Computed values

compound; space group; system; theory; remark; atomic volume [Å3/atom]; experiment
Cu3Au-type PtNi3; -; biaxially strained by +1% in the (111) plane; TM; -; 11.9; -
Co3CuNi2; P3m1; -; DFT (PBEsol); -; 10.5; -
ScAu3O6; P-1; -; DFT (PBEsol); -; 13.4; -
S; P3_221; biaxially strained by +4.5% in the (11-20) plane; rev-vdW-DF2; doubtful: it relaxed to a cell whose proportions differ from the given one's by over 8%; 25.2; unstrained S (Fddd): volume = 26.15 Å³/atom (293 K, diffraction)
ordered In0.5Ga0.5P0.5Sb0.5; R3m; -3% uniaxial strain parallel to [11-20]; r2SCAN meta-GGA; -; 27.0; -
AgSnAs; C2; -; PET-OMat-S (machine-learned potential); -; 26.5; -
ordered Sc2Se1.5Te1.5; R-3m; biaxially strained by -0.75% in the (0001) plane; SevenNet-0+D3(BJ) (machine-learned potential); -; 25.2; -
Li2N2C2SO; Pm; -; r2SCAN+D3(BJ); -; 14.5; -
KCu4S3; P4/mmm; biaxially strained by -2% in the (001) plane; MACE-MPA-0 (machine-learned potential); -; 17.5; -
wurtzite-derived Mg2PN3; -; biaxially strained by -1.2% in the (100) plane; r2SCAN meta-GGA; -; 10.6; unstrained Mg2PN3 (Cmc21): volume = 10.87 Å³/atom (diffraction)
ordered HgSn2Se2.5Te0.5; P3m1; -; PET-OMAD-S (machine-learned potential); -; 25.7; -
Fe3Al2; Fdd2; biaxially strained by -2.4% in the (010) plane; MEAM (force field); -; 12.3; -
AgCuCdSiS4; I-4; -; GAM; -; 22.0; -
Hf2TiN; Cmmm; -; HSE06 hybrid DFT; -; 16.4; -
CdAl4As2P2S; Pm; +1.5% biaxial strain in the (001) plane; DFT (PBEsol); -; 22.6; -
AgIn2PSe2; I-4m2; -; DFT (PBEsol); -; 26.7; -
La4NbAs2Te; P2/m; -; DFT (PBEsol); -; 29.4; -
Mg2Pt9Ru; P4/mmm; -; DFT (PBEsol); -; 14.8; -
Ti6MoCu; I4/mmm; -; DFT (PBEsol); doubtful: it relaxed to a cell whose proportions differ from the given one's by over 8%; 15.6; -
Hf6PtAl2; P-62m; -0.8% uniaxial strain parallel to [1-100]; r2SCAN meta-GGA; -; 20.0; -
CsInSe3; Cc; -; r2SCAN meta-GGA; -; 36.7; -
Sc2GeAt2; R-3m; -2% biaxial strain in the (0001) plane; r2SCAN+D3(BJ); -; 28.9; -
WTi2Ge2Si4; C2/m; -; r2SCAN meta-GGA; -; 14.5; -
RhNi3Ag2; Amm2; -; PET-OMat-S (machine-learned potential); -; 13.7; -